Calculated properties

crystal	symmetry	case	theory	remark	result	experiment
NbBr5	I4/m	-	optB88-vdW	-	conduction-band effective mass 0.99 m_e	-
SnZnPSb	I2_12_12_1, No. 24	-	DFT (PBEsol)	-	volume per atom 26.4 A^3/atom	-
Fe2BiTiO6	R3, No. 146	biaxially strained by -1% in the (11-20) plane	DFT (PBEsol)	-	DOS within ~0.2 eV of E_F 0.767 states/eV per atom; spin polarization ratio near the Fermi energy 17.53 %; largest on-site spin moment 3.520 Bohr magnetons; elastic strain energy 1.459 meV per atom; avg. in-plane stress (+ = tension) -1.936 GPa	-
gray antimony (Sb)	-	biaxially strained by +2.25% in the (0001) plane	DFT (r2SCAN)	without LO-TO splitting	highest optical phonon frequency at Γ 146 cm-1	unstrained Sb (A7 (Sb-I), R-3m): highest zone-centre phonon = 149.8 cm⁻¹ (300 K, Raman spectroscopy)
Fe2CeCaO6	R32, No. 155	-	DFT (PBEsol)	-	largest on-site spin moment 2.518 Bohr magnetons	-
BaPbZr2O6	Pmm2	-	PW91	-	volume per atom 15.1 A^3/atom	-
Ru2W3Si10	C2/m, No. 12	-	DFT (r2SCAN)	-	average nearest-neighbor distance at the 10-coordinate Ru site 2.587 Å	-
CrHg2O4	C2/c, No. 15	-	AM05	-	conduction-band effective mass 0.70 m_e	-
Zr3SiO8	R-3m, No. 166	-	DFT (PBE)	-	volume per atom 10.8 A^3/atom	-
trizinc diarsenide (Zn3As2)	Ia-3, No. 206	+2% (001) biaxial strain, out-of-plane dimension fixed	B3LYP	doubtful: the step to a band edge, which was taken from another method's bands, may not hold here	calculated band gap 0.87 eV	unstrained Zn3As2 (phase not stated): band gap = 0.9 eV
Ba2SnTiO6	Amm2	on the lattice of Pb2SnTiO6	DFT (PBE)	-	lowest optical-branch frequency at the BZ center (negative for an imaginary mode) 92.42 cm-1; average electronic part of the relative permittivity 4.968	-
Heusler SnFeRu2	-	biaxially strained by +2.4% in the (001) plane	DFT (PBEsol)	-	net spin moment 1.04 μB per atom	unstrained SnFeRu2 (Heusler, Fm-3m): saturation moment per atom = 0.825 μB (77 K, in a field of 7 kOe)
SnSiO4	C2, No. 5	-	DFT (PBEsol)	-	calculated band gap 3.10 eV	-
Ni3Mn3AsP2	P-6, No. 174	biaxially strained by +1.2% in the (0001) plane	DFT (PBEsol)	-	volume per atom 11.5 A^3/atom	-
RbCs3Cl4	Cmmm, No. 65	+1% uniaxial strain parallel to [010]	DFT (PBE)	-	volume per atom 36.0 A^3/atom	-
NbAgS3	R-3, No. 148	R3 atomic arrangement with 38% mixed pairs	DFT (PBEsol)	-	energy relative to the ordered R3c structure -41.88 meV per atom	-
Ga5AlAs6	Pm	-	PET-OMat-S (machine-learned potential)	-	G_H 38.82 GPa; E_VRH 95.95 GPa	-
GeTeO4	Cmmm, No. 65	-	DFT (PBEsol)	-	length of lattice vector a 6.755 Å; unit-cell edge length b 6.805 Å; lattice constant c 3.104 Å; crystal density 6.150 g/cm3; ⟨d_NN⟩ 1.960 Å	-
ZnCdS2	P3m1, No. 156	using the CdZnSe2 cell parameters	PBEsol+U	-	calculated direct gap E_g,dir 1.013 eV	-
NBT (NaBiTi2O6)	Fm-3m, No. 225	-	LAK	-	calculated direct gap E_g,dir 2.426 eV	Bi0.5Na0.5TiO3 (rhombohedral perovskite, R3c): band gap = 3.3 eV
AgAl3	P4/mmm	on the lattice of CoAl3	DFT (PBE)	-	DOS within ~0.2 eV of E_F 0.312 states/eV per atom; Fermi velocity averaged over the Fermi surface 10.52 10⁵ m/s; directionally averaged bare plasma frequency 9.433 eV; basal-plane Drude plasma energy ħω_p 10.09 eV; product of resistivity and electron mean free path, averaged over directions 7.158 10⁻¹⁶ Ω m²; resistivity–mean free path product in the basal plane 6.309 10⁻¹⁶ Ω m²	-
PX-phase lead titanium oxide	-	-	DFT (PBEsol)	-	volume per atom 14.5 A^3/atom	volume = 14.65 Å³/atom (293 K, diffraction)
zirconium orthogermanate (ZrGeO4)	Cmmm, No. 65	6 GPa	HSE06@PBE	-	calculated direct gap E_g,dir 3.355 eV	-
SnHf2SiO8	Immm, No. 71	-	DFT (r2SCAN)	-	crystal density 7.882 g/cm3; ⟨d_NN⟩ 1.912 Å; length of lattice vector a 6.553 Å; unit-cell edge length b 6.592 Å; lattice constant c 12.32 Å	-